{"formula": "PdAuInSb", "sg": "No. 156", "xc": "PBE", "atomic volume [Å³ per atom]": 22}
{"formula": "Ca4S3O", "sg": "No. 221", "xc": "PBE", "atomic volume [Å³ per atom]": 21}
{"formula": "Li6BiSb", "sg": "No. 59", "case": "(2,2) superlattice", "xc": "r2SCAN", "atomic volume [Å³ per atom]": 18}
{"formula": "SrPd2Si2", "sg": "No. 139", "xc": "PET-OMAD-S (machine-learned potential)", "atomic volume [Å³ per atom]": 18}
{"formula": "Ti2RuCu", "sg": "No. 99", "xc": "PBEsol", "atomic volume [Å³ per atom]": 14}
{"formula": "face-centered cubic metallic lithium", "xc": "r2SCAN+D4", "atomic volume [Å³ per atom]": 21, "measured": "volume = 21.35 Å³/atom (diffraction)"}
{"formula": "CaZn2Sb2", "sg": "No. 164", "case": "(0001) in-plane biaxial strain of +2%", "xc": "r2SCAN", "atomic volume [Å³ per atom]": 26, "measured": "unstrained CaZn2Sb2 (P-3m1): volume = 25.50 Å³/atom (diffraction)"}
{"formula": "NaCl-type scandium arsenide", "case": "at a pressure of 5 GPa", "xc": "PET-OMAD-S (machine-learned potential)", "atomic volume [Å³ per atom]": 19, "measured": "ScAs (Fm-3m) at ambient pressure: volume = 20.39 Å³/atom (diffraction)"}
{"formula": "Heusler ScPd2Sn", "sg": "No. 225", "xc": "PBEsol", "atomic volume [Å³ per atom]": 17, "measured": "volume = 17.19 Å³/atom (diffraction)"}
{"formula": "rock salt titanium mononitride", "case": "uniaxially strained by +2.4% along [111]", "xc": "GFN1-xTB (tight binding)", "atomic volume [Å³ per atom]": 9, "measured": "unstrained TiN (Fm-3m): volume = 9.51 Å³/atom (diffraction)"}
{"formula": "ScAlN2", "sg": "No. 156", "xc": "PET-OMat-S (machine-learned potential)", "atomic volume [Å³ per atom]": 13}
{"formula": "zinc blende cadmium(II) sulfide", "sg": "No. 216", "case": "(111) in-plane biaxial strain of +1%", "xc": "LDA", "atomic volume [Å³ per atom]": 25, "measured": "unstrained CdS (F-43m): volume = 24.81 Å³/atom (diffraction)"}
{"formula": "NaAs3", "sg": "No. 166", "xc": "r2SCAN", "atomic volume [Å³ per atom]": 35}
{"formula": "cubic boron arsenide", "xc": "AM05", "atomic volume [Å³ per atom]": 14, "measured": "volume = 13.63 Å³/atom (diffraction)"}
{"formula": "BN", "sg": "F-43m", "case": "-0.5% biaxial strain in the (111) plane", "xc": "PBE", "atomic volume [Å³ per atom]": 6, "measured": "unstrained BN (F-43m): volume = 5.91 Å³/atom (diffraction)"}
{"formula": "Ba3Al2Si2", "sg": "No. 71", "xc": "MACE-MPA-0 (machine-learned potential)", "atomic volume [Å³ per atom]": 31, "measured": "volume = 29.86 Å³/atom (diffraction)"}